DFT results

Q: What does DFT-PBE give for Sb2AlNP2 (P3m1)?
A: The volume per atom is 23.8 Å^3/atom.

Task: estimate the MACE-MPA-0 (machine-learned potential) result for MgPdF4 (Cmmm).
Answer: volume per atom 13.0 Å^3/atom

Task: estimate the PET-OMat-S (machine-learned potential) result for Zr2GeSiO8 (R3m, rhombohedral) (at 6 GPa).
Answer: volume per atom 23.5 Å^3/atom

Task: estimate the DFT (LDA) result for Pb2AlNbO6 (P4/mmm) (+1.5% biaxial strain in the (001) plane).
Answer: volume per atom 12.1 Å^3/atom

Task: estimate the DFT (LDA) result for Ta2NbP3 (P-3m1, trigonal).
Answer: volume per atom 15.6 Å^3/atom

Task: estimate the SevenNet-l3i5 (machine-learned potential) result for yttrium tantalate (YTaO4) (P-4m2, tetragonal).
Answer: volume per atom 11.6 Å^3/atom
In the lab, YTaO4 (P2/c) shows a volume of 12.25 Å³/atom (diffraction).

Q: What does SevenNet-l3i5 (machine-learned potential) give for antiperovskite Co3InN?
A: The volume per atom is 11.4 Å^3/atom.

Task: estimate the DFT-PBEsol result for gallium tantalate (GaTaO4) (I4_1/amd, tetragonal).
Answer: volume per atom 11.0 Å^3/atom

Task: estimate the EAM (force field) result for Fe3PtNi8 (Pmmm).
Answer: volume per atom 11.2 Å^3/atom

Task: estimate the PBE+U result for RbNa3Mn2F12 (P-4m2).
Answer: volume per atom 14.7 Å^3/atom

Task: estimate the MACE-MPA-0 (machine-learned potential) result for NaCrSe2 (R-3m) (+3% biaxial strain in the (0001) plane).
Answer: volume per atom 22.1 Å^3/atom
In experiments on unstrained NaCrSe2 (R-3m), the volume is 20.34 Å³/atom (4 K, diffraction).

Task: estimate the DFT-PBE result for Rh2O3(II)-type indium oxide.
Answer: volume per atom 12.9 Å^3/atom
In experiments on In2O3 (R-3c), the volume is 12.61 Å³/atom (diffraction).

Q: What does DFT-PBE give for ScGaN2 (P3m1, trigonal)?
A: The volume per atom is 13.2 Å^3/atom.

Q: What does Stillinger-Weber (force field) give for Cd4HgS5 (P6_3mc, hexagonal)?
A: The volume per atom is 24.9 Å^3/atom.

Task: estimate the DFT-PBEsol result for cubic BaTiO3 (Pm-3m).
Answer: volume per atom 12.6 Å^3/atom
Experiment gives it a volume of 12.89 Å³/atom (diffraction).

Task: estimate the DFT-r2SCAN result for Hf3Si3N8 (Imm2, orthorhombic).
Answer: volume per atom 11.1 Å^3/atom